First-principles data

Calculations on NiNaIO$_6$ (P312, no. 149) with r2SCAN+U yield an energy of formation of -0.8 eV per atom.
With r2SCAN+rVV10 with independent particles and HSE06's gap, at long wavelengths, we obtain for orthorhombic Ca$_2$Si a long-wave birefringence by independent particles of 0.104 and a long-wave refractive index by independent particles of 3.57. Measurements on Ca2Si (Pnma) find a refractive index of 3.53 (film, transmission and reflection spectra).
With r2SCAN+rVV10, we obtain for Bi$_4$In$_4$K$_3$ (I4/mmm, no. 139) a calculated band gap of 0.0 eV.
With r2SCAN, we obtain for Rh$_2$CaB$_2$ (Fddd, no. 70) a net moment of 0.0 μB per atom.
With r2SCAN, we obtain for a (111) slab of Ga$_6$AgBa (P4/mmm, no. 123) a work function of 3.7 eV.
Calculations on ZrCu$_2$SeS$_2$ (C2/m, no. 12) with r2SCAN yield a density of 4.96 g/cm³, an energy above competing phases of 2 meV/atom and a cohesive energy of 4.64 eV/atom.
With Boltzmann equation in r2SCAN, with Sn's mass set to 72.6, we obtain for Cu2CdSnSeS3 (Cm) (temperature: 300, mass of: Sn, mass: 72.6) a share of the lattice thermal conductivity that is tunnelling between modes at 300 K by the Boltzmann equation in r2SCAN, with one element's mass changed of 2.19 %, a share of the heat-carrying phonons' scattering that is by four-phonon collisions at 300 K by the Boltzmann equation in r2SCAN, with one element's mass changed of 18.5 %, a free path beyond which half of the heat is carried at 300 K by the Boltzmann equation in r2SCAN, with one element's mass changed of 159.5 nm, a lattice thermal conductivity along a at 300 K by the Boltzmann equation in r2SCAN, with one element's mass changed of 5.21 W/(m K), a lattice thermal conductivity along b at 300 K by the Boltzmann equation in r2SCAN, with one element's mass changed of 4.35 W/(m K) and a lattice thermal conductivity along c at 300 K by the Boltzmann equation in r2SCAN, with one element's mass changed of 4.34 W/(m K).
Calculations on GeTe (Pnma, no. 62) (temperature: 900, bands: hse06, doping: 20) with r2SCAN's bands fitted to HSE06's (with spin-orbit coupling) yield a band gap of the bands used, in HSE06 with spin-orbit coupling, negative for an overlap of 0.57 eV.